DFT results

compound  symmetry  system  lab value  method  volume [Å³ per atom]
monoclinic ordered Hf₀.₅Zr₁.₅ZnN  No. 8  -  -  r2SCAN  15.9
triclinic ZnCdHgO₃  No. 1  -  -  r2SCAN  15.0
delta-CsPbI3  Pnma  -  volume = 47.46 Å³/atom (295 K, diffraction)  MACE-MPA-0 (machine-learned potential)  48.7
tetragonal BeZn₃Te₄  No. 115  -  -  r2SCAN+D3(BJ)  26.5
rhombohedral MgBeZn₂Te₄  No. 160  -1.6% isotropic strain within the (101̄0) plane  -  MACE-MPA-0 (machine-learned potential)  28.7
Rb6Au4BrCl  I4/mmm  -  -  PBEsol+D3(BJ)  29.7
monoclinic LuScTa₂O₈  No. 3  -  -  MS-PBEl  12.3
rhombohedral LiSc₂NbO₆  No. 146  -  -  LDA  11.0
beta-SrCN2  R-3m  at 6 GPa  SrCN2 (R-3m) at ambient pressure: volume = 17.12 Å³/atom (293 K, diffraction)  PET-OMat-S (machine-learned potential)  16.1
KAgO  P4/nmm  -  KAgO (I-4m2): volume = 22.34 Å³/atom (diffraction)  OFR2  16.8
monoclinic Sr₄HfPbO₈  No. 10  -  -  LDA  14.7
orthorhombic Ti₂CuZn  No. 65  -  -  PBEsol  14.5
ScNaSSe  R3m  -  -  GAM  24.9
TaZr2CN2  I4mm  -  -  PBEsol  11.6
ScRhCuSi2  F222  -  -  AM05  14.7
orthorhombic Ti₅Mo₃  No. 25  -  -  PBEsol  15.9